We ran HSE06 on rhombohedral Mo3Ru3Ga2 (R3m, #160) and found that its volume is 14.2 Å³/atom.
We ran LDA on Ti5FeZn4 (P4/mmm) and found that its elastic Debye temperature is 331.2 K.
When tetragonal TaNbAu8Ag2 (P4/mmm, #123) (-0.75% uniaxial strain along [001]) is calculated with r2SCAN, the volume is 17.5 Å³/atom.
We ran PBEsol on orthorhombic WAlO4 (Cmmm, #65) (+1.5% biaxial strain in the (001) plane, other dimensions held) and found that its density of states within about 0.2 eV of the Fermi level is 0.231 states/eV per atom, its energy relative to the unstrained cell is 8.119 meV/atom and its mean in-plane stress, positive in tension is 8.406 GPa.
We ran HSE06 on tetragonal TaWCo4Al2 (P4/mmm, #123) and found that its net moment is 0.62 μB/atom.
When orthorhombic NaFeF3 (Cmcm, #63) (+2% uniaxial strain along [010], other dimensions held) is calculated with PBEsol, the density of states within about 0.2 eV of the Fermi level is 0.637 states/eV per atom, the spin polarisation near the Fermi level is -100 %, the largest spin moment on one atom is 3.648 μB, the energy relative to the unstrained cell is 0.857 meV/atom and the uniaxial stress, positive in tension is 1.991 GPa. Experimentally, unstrained NaFeF3 (Pnma) has an ordered moment of 4.246 μB (for Fe, 2 K, neutron powder diffraction).
When tetragonal LaCoSn6 (P4/mmm, #123) is calculated with PBEsol, the density of states within about 0.2 eV of the Fermi level is 0.800 states/eV per atom.
We ran PBEsol on tetragonal MoWSe6 (P4mm, #99) and found that its volume is 33.0 Å³/atom.
We ran PBEsol on monoclinic Ga4TaNb3O16 (C2, #5) (-1.2% uniaxial strain along [001]) and found that its volume is 10.5 Å³/atom.
When orthorhombic Ge2N2O (Cmc2_1, #36) (+0.75% uniaxial strain along [100]) is calculated with HSE06, the longest distance from O to its first shell of neighbours is 1.754 Å and the mean transverse strain is -0.135 %.
We ran HSE06+D3 on rhombohedral CSe2 (R-3m, #166) and found that its density is 2.726 g/cm³, its mean distance to the nearest neighbour is 1.685 Å, its lattice constant a is 7.023 Å, its lattice constant c is 7.270 Å and its mean distance from the Se site to its first shell of neighbours is 1.685 Å.
We ran PBEsol on monoclinic Mo4Ru5Ag (C2/m, #12) and found that its density of states within about 0.2 eV of the Fermi level is 0.746 states/eV per atom, its shear modulus (Hill average) is 132.4 GPa, its Young's modulus (Hill average) is 342.6 GPa, its Poisson's ratio (Hill average) is 0.294, its longitudinal speed of sound in a polycrystal is 6.283 km/s and its transverse speed of sound in a polycrystal is 3.394 km/s.
We ran PET-OMAD-S (machine-learned potential) on monoclinic AgAlSiS4 (C2, #5) and found that its shear modulus (Hill average) is 16.83 GPa, its Young's modulus (Hill average) is 44.37 GPa, its Poisson's ratio (Hill average) is 0.318, its longitudinal speed of sound in a polycrystal is 4.412 km/s, its transverse speed of sound in a polycrystal is 2.280 km/s and its elastic Debye temperature is 274.0 K.
When cubic BaPd5 (F-43m, #216) is calculated with PBEsol, the energy of formation is -0.15 eV/atom.
We ran PBEsol+DMFT on Fe8Ag (I4/mmm) and found that its largest lasting moment of a d shell in the paramagnet is 2.108 μB and its largest instantaneous moment of a d shell is 2.524 μB.
We ran PBEsol on tetragonal Ti3Cu4 (I4/mmm, #139) (-1.5% uniaxial strain along [110]) and found that its density of states within about 0.2 eV of the Fermi level is 0.541 states/eV per atom, its spin polarisation near the Fermi level is 2.65 %, its largest spin moment on one atom is 0.231 μB, its energy relative to the unstrained cell is 2.445 meV/atom and its uniaxial stress, positive in tension is -3.435 GPa. Measurements on unstrained Ti3Cu4 (I4/mmm) find an ordered moment of 0.17 μB (single crystal, for Ti, 5 K, single-crystal neutron diffraction).
We ran HSE06 on CrPSe4 (C2/m) and found that its calculated band gap is 0.00 eV.
When VWZn (P3m1) is calculated with PBEsol, the energy of formation is 0.15 eV/atom.
When trigonal V2Se3 (P-31c, #163) is calculated with PET-OMat-S (machine-learned potential), the volume is 19.1 Å³/atom.
When monoclinic Mg4MnCd3S4Te4 (Cm, #8) (+3% uniaxial strain along [010]) is calculated with r2SCAN, the longest distance from Mg to its first shell of neighbours is 2.790 Å and the mean transverse strain is -1.089 %.
When rhombohedral FeCl2F6 (R-3, #148) is calculated with PBEsol+SOC, the net moment is 0.22 μB/atom.
When monoclinic MgAg2MnO4 (P2/m, #10) (-1.5% biaxial strain in the (001) plane) is calculated with N12, the largest spin moment on one atom is 2.633 μB, the energy relative to the unstrained cell is 4.808 meV/atom and the mean in-plane stress, positive in tension is -4.156 GPa.
When tetragonal Y2Pd2In (P4/mbm, #127) (on the lattice of Np2Pd2In) is calculated with CHGNet 0.3.0 (machine-learned potential) (remark: doubtful: it relaxed to a cell whose proportions differ from the given one's by over 8%), the elastic constant C44 is 9.76 GPa, the Poisson's ratio (Hill average) is 0.440, the longitudinal speed of sound in a polycrystal is 3.449 km/s, the transverse speed of sound in a polycrystal is 1.129 km/s and the elastic Debye temperature is 135.1 K.
When tetragonal LiSr2RuO6 (I4/m, #87) is calculated with PBEsol (remark: doubtful; without LO-TO splitting), the top optical phonon is 735 cm-1.